DFT results

Compound & Symmetry & System & Method & Remark & Volume [Å³ per atom] & experiment \\
\hline
Si2Ge2C & Cm & - & PET-OMAD-S (machine-learned potential) & - & 17 & - \\
GaOsCa2O6 & Fm-3m & - & r2SCAN meta-GGA & not the ground state & 12 & - \\
TiZr2HfSe8 & I-42m & - & GGA-PBEsol & - & 23 & - \\
Al3PAs2 & Cc & - & GFN1-xTB (tight binding) & - & 21 & - \\
IrPt7Si8 & Pm & +3% biaxial strain in the (100) plane & GGA-PBE & - & 16 & - \\
titanium & Im-3m & - & SevenNet-0 (machine-learned potential) & - & 17 & volume = 17.68 Å³/atom (298 K, diffraction) \\
Zn3MgO4 & I-42m & - & GGA-PBE & - & 12 & - \\
ZrHfN2 & Pmmn & - & PET-MAD-S 1.6 (machine-learned potential) & - & 12 & - \\
Ni3RuGe4 & Pm & +3.6% uniaxial strain along [001] & GGA-PBEsol & - & 14 & - \\
cubic ZrO2 & Fm-3m & - & r2SCAN+rVV10 & - & 11 & volume = 10.99 Å³/atom (diffraction) \\
cubic perovskite strontium hafnium oxide & - & at 5 GPa & GGA-PBEsol & - & 13 & - \\
FeLaSi & P4/nmm & +1% uniaxial strain along [110] & GGA-PBE & - & 20 & - \\